Benchmark for C20H14N2O2 (P-1)

Volume: lab: 9.74 Å³/atom (293 K, diffraction) | calculated: rVV10 9.175 Å³/atom; r2SCAN+rVV10 9.25 Å³/atom; SevenNet-l3i5+D3(BJ) (machine-learned potential) 8.861 Å³/atom